Calculated properties

Bi2Sb2SeTe5 [Cm], +1.5% uniaxial strain along [010]; PBE+D3(BJ); lattice parameter a: 19.92 Å; length of lattice vector b: 4.347 Å; lattice constant c: 7.407 Å; calculated density: 7.197 g cm⁻³; average nearest-neighbor distance: 2.994 Å; shortest Te nearest-neighbour distance: 2.964 Å
monoclinic ordered In0.75Ga0.25Sb0.25As0.75 [Pm, monoclinic], biaxial ε∥ = -0.75%, (001) plane; PET-OMat-S (machine-learned potential); cell volume per atom: 29.5 Å3/atom
Ga6PAs2Sb3 [Pm]; SCAN (remark: doubtful: it includes the strain energy of another functional's geometry); enthalpy of formation: -0.23 eV/atom
ScInN2 [R-3m], +0.75% biaxial strain in the (0001) plane; PET-OMat-S+D3(BJ) (machine-learned potential); lowest ω_opt(Γ) (< 0 if imaginary): 141.9 1/cm
trigonal WVN2 [P3m1, trigonal]; LAK; computed energy gap: 0.00 eV
monoclinic ordered InTe0.375Se0.375S0.25 [Pm, monoclinic], biaxial ε∥ = +1%, (001) plane; r2SCAN+D3(BJ); largest Se–ligand distance in the first coordination shell: 2.698 Å; ε⊥ (normal to the (001) plane): -0.795 %
triclinic In2Ga4ScAlSe12 [P1, triclinic], biaxial ε∥ = +0.75%, (010) plane; GGA-PBE (remark: doubtful: it includes the strain energy of another functional's geometry); E(ε) − E(0): -2.088 meV/atom
anatase TiO2, biaxial ε∥ = +3%, (100) plane; r²SCAN; lattice constant c: 9.871 Å; calculated density: 3.749 g cm⁻³; average nearest-neighbor distance: 1.921 Å; shortest Ti nearest-neighbour distance: 1.908 Å; largest Ti–ligand distance in the first coordination shell: 2.083 Å; ε⊥ (normal to the (100) plane): -2.490 % [observed: unstrained TiO2 (anatase, I41/amd): a = 3.782, c = 9.502 Å (single crystal, diffraction), density 3.8 g/cm³]
hexagonal Pb6S5Se [P-6m2, hexagonal]; GGA-PBEsol; calculated density: 6.433 g cm⁻³; average nearest-neighbor distance: 2.888 Å; lattice parameter a: 5.002 Å; lattice constant c: 17.66 Å; mean bond length between the Pb site and its 4 nearest neighbours: 2.897 Å
ZrNiSi2 [P4/mmm]; GGA-PBE; calculated density: 5.854 g cm⁻³; average nearest-neighbor distance: 2.723 Å; lattice parameter a: 3.947 Å; lattice constant c: 3.753 Å; mean bond length between the Zr site and its 12 nearest neighbours: 2.746 Å
RbGaCuAs2 [P-4m2]; MS2 (remark: doubtful); near-Fermi-level density of states (DOS, window half-width ≈ 0.2 eV): 0.190 states/eV per atom
rhombohedral PtCoOSe [R3m, rhombohedral], +0.75% strain applied along the [1-100] axis; PW91; cell volume per atom: 14.4 Å3/atom